Calculated properties

With DFT (LDA), we obtain for Na3LiZn2S4 (space group Imm2) (at 5 GPa) (remark: doubtful) a hole eff. mass (directional harmonic avg.) of 0.693 m₀.
Calculations on LaPt2B (space group P6222) (+3% biaxial strain in the (0001) plane) with DFT-PBE yield a strain perpendicular to the (0001) plane of -4.247 %.
With DFT-PBE, we obtain for AuPdSn2 (space group P-31m) an average volume per atom of 23 Å³/atom.
Calculations on TcO3 (space group Pm-3m) with DFT-PBE yield a ⟨v_F⟩ of 7.396 10⁵ m/s, a G_VRH of 116.8 GPa, a modulus of elasticity (Hill average) of 296.5 GPa, a c11 of 536.6 GPa, a c12 of 53.17 GPa and a c44 of 68.37 GPa.
With CHGNet 0.3.0 (machine-learned potential), we obtain for alpha-GaPO4 (space group P3121) (-1% isotropic strain within the (0001) plane) an average volume per atom of 14 Å³/atom. In experiments on unstrained GaPO4 (P3121), the volume is 12.60 Å³/atom (173 K, diffraction).
With PET-OMat-S (machine-learned potential), we obtain for NiAuSn6Bi2 (space group C2) an average volume per atom of 26 Å³/atom.
Calculations on fcc Co (+2.4% equibiaxial strain in (001), other strain components zero) with DFT-PBE yield a N(E) within ~0.2 eV of E_F of 1.232 states/eV per atom, a ⟨v_F⟩ of 3.598 10⁵ m/s, a spin polarisation of the electronic states near the Fermi level of -74.28 %, a highest spin magnetic moment among all atomic sites of 1.761 μB, a strain energy of 16.97 meV/atom and a mean in-plane stress σ_∥ (positive = tensile) of 9.981 GPa. Experimentally, Co (cubic close-packed (fcc), nanocrystalline, Fm-3m) has an ordered moment of 1.8 μB (film, 21.6 nm, for Co, 300 K, SQUID magnetometry).
Calculations on LaYAl2O6 (space group R32) (-2.4% uniaxial strain along [0001]) with DFT-PBE yield an average volume per atom of 11 Å³/atom.
Calculations on YScTa2O8 (space group P2) with DFT-PBE (remark: doubtful) yield a hole eff. mass (directional harmonic avg.) of 2.756 m₀.
Calculations on Na4ReN2S (space group P4/mmm) with DFT-PBEsol yield a calculated electronic band gap of 0.0 eV.
With rSCAN, we obtain for LiBiO3 (space group R-3) an electron effective mass m* of 0.38 m₀.
Calculations on tetragonal GeO2 (uniaxial [100] strain of -0.8%) with DFT-PBEsol (remark: without LO-TO splitting) yield a top zone-centre optical mode of 821 1/cm. Experiment gives unstrained GeO2 (rutile, P42/mnm) a highest zone-centre phonon of 870 cm⁻¹ (single crystal, nonpolarized backscattering Raman).
Calculations on fluorite-type CoSi2 (space group Fm-3m) (-0.8% isotropic strain within the (001) plane) with DFT-PBEsol yield an average volume per atom of 12 Å³/atom. As measured, unstrained CoSi2 (Fm-3m) has a volume of 12.87 Å³/atom (diffraction).
With DFT (LDA), we obtain for Hg2Zn3SeTe4 (space group Imm2) (-1.5% isotropic strain within the (001) plane) a longest Zn–X distance (X = first-shell neighbor) of 2.600 angstrom and a strain perpendicular to the (001) plane of 1.955 %.
Calculations on In2GaAlP4 (space group P3m1) with HSE06@PBE yield a calculated minimum direct band gap of 1.356 eV.
Calculations on Pb2MgMoO6 (space group C2/m) with MACE-MPA-0 (machine-learned potential) yield a bulk modulus B of 130 GPa.